First-principles data

Q: What does rVV10 give for HfZrPtTe6 (Cm)?
A: The atomic volume is 30 Å^3/atom.

Q: What does r2SCAN+D3(BJ) give for H5NCl2 (Imm2, No. 44) (P = 2 GPa)?
A: The atomic volume is 12 Å^3/atom.

Q: What does DFT (PBEsol) give for ZnAlPTe (R3m, No. 160)?
A: The atomic volume is 24 Å^3/atom.

Q: What does MS-B86bl give for ilmenite-type zinc metatitanate (uniaxially strained by +2.25% along [0001])?
A: The atomic volume is 11 Å^3/atom.

Q: What does MACE-MPA-0+D3(BJ) (machine-learned potential) give for SrRuTeO6 (P312, No. 149) (uniaxially strained by -0.8% along [0001])?
A: The atomic volume is 14 Å^3/atom.

Q: What does r2SCAN+D3(BJ) give for In3P2 (R-3m, No. 166)?
A: The atomic volume is 22 Å^3/atom.

Task: estimate the DFT (r2SCAN) result for Y2Al2Se (R-3m, No. 166).
Answer: atomic volume 23 Å^3/atom

Task: estimate the DFT (PBEsol) result for Na2TlPO4 (Imm2).
Answer: atomic volume 15 Å^3/atom

In experiments on ZnO (P63mc), the volume is 11.90 Å³/atom (293 K, diffraction).
Task: estimate the hybrid DFT (HSE06) result for zinc oxide (P3m1, No. 156).
Answer: atomic volume 12 Å^3/atom

Task: estimate the PET-MAD-S 1.6 (machine-learned potential) result for LiBaP (P-6m2, No. 187).
Answer: atomic volume 25 Å^3/atom

Task: estimate the DFT (r2SCAN) result for YRhInAl4 (P4/mmm, No. 123).
Answer: atomic volume 19 Å^3/atom

Task: estimate the DFT (PBEsol) result for PbSiGe6 (I-4) (+3% biaxial strain in the (001) plane).
Answer: atomic volume 25 Å^3/atom

Task: estimate the SG4 result for CaMg5Ge2O2 (Imm2, No. 44).
Answer: atomic volume 16 Å^3/atom

Task: estimate the DFT (PBEsol) result for Cs2N3I (P4/mbm, No. 127).
Answer: atomic volume 29 Å^3/atom

Q: What does DFT (r2SCAN) give for Co2MnNiB2 (Fmm2, No. 42)?
A: The atomic volume is 9 Å^3/atom.

Q: What does DFT (PBEsol) give for ordered Li2SnSe1.5S0.5Te (P1, No. 1) (remark: doubtful)?
A: The atomic volume is 27 Å^3/atom.